DFT results

[DFT (PBEsol)] iridium monosilicide (P2₁3) (remark: without LO-TO splitting): highest-frequency Γ mode without LO–TO splitting = 356 cm-1
[PET-MAD-S 1.6 (machine-learned potential)] ScYN₂ (P3m1): lowest Γ-point phonon frequency excluding acoustic modes (imaginary reported as negative) = 77.66 cm-1
[rev-vdW-DF2] Ge₂Fe₂O₅ (P3̄m1): average volume per atom = 12.1 A^3/atom
[DFT (PBEsol)] BaTiO3 (Amm2): average volume per atom = 12.7 A^3/atom [experiment: volume 12.85 Å³/atom (diffraction)]
[hybrid DFT (HSE06)] TlO₄Cl (F4̄3m), biaxial ε∥ = -1.5%, (001) plane: calculated Eg = 6.32 eV
[DFT (PBE)] ordered Sc₀.₅Ga₀.₅N (P3m1), lattice fixed to that of ScAlN₂ (remark: without LO-TO splitting): highest-frequency Γ mode without LO–TO splitting = 634 cm-1
[DFT (PBE)] LaMn₂C (P6₂22): E_f = 0.15 eV atom⁻¹
[MACE-MPA-0 (machine-learned potential)] SnGeSSe (R3m) (remark: without LO-TO splitting): highest-frequency Γ mode without LO–TO splitting = 217 cm-1